Computed values

With r2SCAN+rVV10, we obtain for Sb2Se2Te [R-3m, rhombohedral] a lowest optical phonon at the zone centre (negative if imaginary) of 51.97 cm⁻¹. Calculations on ordered Y3Sc0.5Ga0.5N4 [R-3m, rhombohedral] with PET-OMAD-S (machine-learned potential) yield a lowest optical phonon at the zone centre (negative if imaginary) of 50.25 cm⁻¹. With PET-OMat-S (machine-learned potential), we obtain for Mg3Cd4SeTe6 [Cm, monoclinic] a lowest optical phonon at the zone centre (negative if imaginary) of 30.26 cm⁻¹. With GGA-PBE, we obtain for BeY3PS4 [P-43m, cubic] (on the lattice of BeSc3PS4) a lowest optical phonon at the zone centre (negative if imaginary) of 43.19 cm⁻¹ and a mean electronic relative permittivity of 8.260. With GGA-PBEsol, we obtain for Al4As3P [P-43m] a lowest optical phonon at the zone centre (negative if imaginary) of 93.96 cm⁻¹. With GGA-PBEsol, we obtain for a sheet of GeS (+2.4% uniaxial strain in its plane, at right angles to a shortest lattice vector, other dimensions held) a lowest optical phonon at the zone centre (negative if imaginary) of 86.82 cm⁻¹. With PBE+D3(BJ), we obtain for InGaTe2 [R3m] a lowest optical phonon at the zone centre (negative if imaginary) of 38.15 cm⁻¹. With MACE-MPA-0+D3(BJ) (machine-learned potential), we obtain for AlN [F-43m, cubic] (+2% biaxial strain in the (111) plane, other dimensions held) a lowest optical phonon at the zone centre (negative if imaginary) of 592.1 cm⁻¹. Calculations on Pb2ZrSnO6 [R3m, rhombohedral] with MACE-MPA-0 (machine-learned potential) yield a lowest optical phonon at the zone centre (negative if imaginary) of -84.36 cm⁻¹. Calculations on ordered Ge0.125Si0.875 [Amm2, orthorhombic] (+0.5% uniaxial strain along [001]) with CHGNet 0.3.0 (machine-learned potential) yield a lowest optical phonon at the zone centre (negative if imaginary) of 96.01 cm⁻¹. Calculations on NbBi [I41md] (-0.8% biaxial strain in the (001) plane) with GGA-PBE yield a lowest optical phonon at the zone centre (negative if imaginary) of 83.17 cm⁻¹. With PET-OMAD-S+D3(BJ) (machine-learned potential), we obtain for GaAlNP [P3m1, trigonal] (-1% biaxial strain in the (0001) plane) a lowest optical phonon at the zone centre (negative if imaginary) of 127.5 cm⁻¹. Calculations on TiSiO4 [Cmmm, orthorhombic] with PET-MAD-S 1.6 (machine-learned potential) yield a lowest optical phonon at the zone centre (negative if imaginary) of 113.8 cm⁻¹. With GGA-PBEsol, we obtain for spinel CdGa2O4 (+0.5% biaxial strain in the (001) plane) a lowest optical phonon at the zone centre (negative if imaginary) of 127.8 cm⁻¹, a mean electronic relative permittivity of 4.609 and a long-wavelength refractive index (mean over directions) of 2.147. With PET-MAD-S 1.6 (machine-learned potential), we obtain for GaBP2 [P3m1, trigonal] (-1% uniaxial strain along [0001]) a lowest optical phonon at the zone centre (negative if imaginary) of 133.3 cm⁻¹. Calculations on ZrS2 [P4_2/nmc, tetragonal] with GGA-PBEsol yield a lowest optical phonon at the zone centre (negative if imaginary) of -47.76 cm⁻¹. With PET-OMAD-S (machine-learned potential), we obtain for Zn2AsBr [R3m] (+0.75% uniaxial strain along [11-20]) a lowest optical phonon at the zone centre (negative if imaginary) of 37.64 cm⁻¹. Calculations on ordered Mg0.5Hg0.5S [R3m, rhombohedral] with LDA yield a lowest optical phonon at the zone centre (negative if imaginary) of 41.72 cm⁻¹. Calculations on γ-InSe [R3m] with SevenNet-0+D3(BJ) (machine-learned potential) yield a lowest optical phonon at the zone centre (negative if imaginary) of 15.89 cm⁻¹. Calculations on Al3PAsSb [P3m1, trigonal] with PET-MAD-S 1.6 (machine-learned potential) yield a lowest optical phonon at the zone centre (negative if imaginary) of 58.93 cm⁻¹. With GGA-PBEsol, we obtain for CuAu-ordered GaAlN2 [P-4m2] a lowest optical phonon at the zone centre (negative if imaginary) of 251.5 cm⁻¹, a mean electronic relative permittivity of 5.186, a long-wavelength refractive index (mean over directions) of 2.277 and a birefringence (extraordinary less ordinary index) of -0.004. Measurements on Al0.5Ga0.5N (alloy, P63mc) find an electronic permittivity of 4.4 (film, in the basal plane, infrared ellipsometry). With SevenNet-0 (machine-learned potential), we obtain for ordered W0.5Mo0.5N [P3m1, trigonal] a lowest optical phonon at the zone centre (negative if imaginary) of 35.20 cm⁻¹. Calculations on ordered InP0.8As0.2 [R3m, rhombohedral] with GFN1-xTB (tight binding) yield a lowest optical phonon at the zone centre (negative if imaginary) of 26.06 cm⁻¹. Calculations on rhombohedral Sb [R-3m, rhombohedral] (-1.5% uniaxial strain along [1-100]) with SevenNet-l3i5 (machine-learned potential) yield a lowest optical phonon at the zone centre (negative if imaginary) of 94.91 cm⁻¹.